SrCaCu$_{2}$Al$_{6}$ (Amm2, No. 38) by r2SCAN -> volume 19.6 Å³/atom
KZn4As3 (P4/mmm) by PBEsol+D3 -> volume 20.4 Å³/atom
CrHfF$_{6}$ (I4/mmm, No. 139) by PBEsol -> volume 17.0 Å³/atom
TaNb$_{6}$WC$_{4}$ (P3m1, No. 156), under 8 GPa by HSE06 -> volume 13.3 Å³/atom
La$_{2}$Ga$_{4}$Si$_{4}$ON (P4/mmm, No. 123) by PBEsol -> volume 18.1 Å³/atom
CrFe$_{5}$Al$_{2}$ (I4/mmm, No. 139) by PBEsol -> volume 11.0 Å³/atom
FeIr$_{2}$Co (Pmmn, No. 59), (001) plane strained biaxially by +2% by SevenNet-0 (machine-learned potential) -> volume 13.0 Å³/atom
SrCaFeN$_{2}$ (C2/m, No. 12) by PET-OMat-S (machine-learned potential) -> volume 17.6 Å³/atom
MgHgGe2P4 (I-4), +2.4% uniaxial strain along [001] by SevenNet-0+D3(BJ) (machine-learned potential) -> volume 22.1 Å³/atom
PdAuSn6 (R-3) by SevenNet-0 (machine-learned potential) -> volume 25.6 Å³/atom
Ca$_{2}$Mg$_{2}$SiGe (Cm, No. 8) by HSE06 -> volume 23.0 Å³/atom
Ca$_{2}$MoO$_{4}$ (I4/mmm, No. 139) by PBEsol -> volume 12.7 Å³/atom
Co$_{5}$Au (Cmmm, No. 65) by r2SCAN -> volume 12.0 Å³/atom
AgCu$_{3}$Se$_{2}$ (C2/m, No. 12) by PBEsol -> volume 16.7 Å³/atom
PbNbNO$_{2}$ (P4/mmm, No. 123) by MACE-MPA-0 (machine-learned potential) -> volume 13.9 Å³/atom
Ba$_{3}$IrO$_{6}$ (Fm$\bar{3}$m, No. 225) by MACE-MPA-0 (machine-learned potential) -> volume 17.8 Å³/atom
Hf$_{3}$PtSe$_{8}$ (P1, No. 1), (001) plane strained biaxially by -1% by SevenNet-l3i5+D3(BJ) (machine-learned potential) -> volume 22.8 Å³/atom
GeSiO$_{4}$ (P$\bar{4}$2$_{1}$m, No. 113), (100) plane strained biaxially by +0.8% by MACE-MPA-0 (machine-learned potential) -> volume 8.9 Å³/atom
Li$_{2}$SrGeSe$_{4}$ (I$\bar{4}$2m, No. 121), under 2 GPa by HSE06 -> volume 23.0 Å³/atom
LaLuCu$_{2}$O$_{6}$ (R32, No. 155) by MACE-MPA-0 (machine-learned potential) -> volume 11.3 Å³/atom
Hg$_{4}$CdSe$_{2}$Te$_{3}$ (R3m, No. 160) by Stillinger-Weber (force field) -> volume 31.3 Å³/atom
Ba2Au3In4Ga (P-4m2) by PET-OMat-S (machine-learned potential) -> volume 27.3 Å³/atom
KScIn$_{2}$Br$_{6}$ (R3, No. 146), R3 ordering, 80% unlike pairs by r2SCAN -> volume 35.7 Å³/atom
LaAgInGa$_{2}$ (Imm2, No. 44) by r2SCAN -> volume 22.2 Å³/atom
TaMoO5 (P4/nmm) by AM05 -> volume 13.9 Å³/atom
GeSn$_{3}$S$_{6}$Te$_{2}$ (P3m1, No. 156) by rev-vdW-DF2 -> volume 24.3 Å³/atom
IrIn$_{2}$ (Fddd, No. 70), under uniaxial strain of -1.5% in the [100] direction by r2SCAN -> volume 19.9 Å³/atom
CsTiI$_{3}$ (P6$_{3}$/mmc, No. 194) by MACE-MPA-0 (machine-learned potential) -> volume 41.4 Å³/atom
Hf$_{6}$AlGaN (P3m1, No. 156) by HSE06 -> volume 18.5 Å³/atom
C$_{3}$H$_{2}$F$_{6}$O$_{4}$S$_{2}$ (P2$_{1}$, No. 4), under 2 GPa by MACE-MPA-0+D3(BJ) (machine-learned potential) -> volume 12.0 Å³/atom; vs experiment: C3H2F6O4S2 (P21) at ambient pressure: volume = 13.13 Å³/atom (294 K, diffraction)
Hg$_{2}$Cd$_{3}$SSe$_{4}$ (R3m, No. 160) by PET-MAD-S 1.6 (machine-learned potential) -> volume 28.5 Å³/atom
In2Au2Al3Sb7 (R3m) by r2SCAN -> volume 30.8 Å³/atom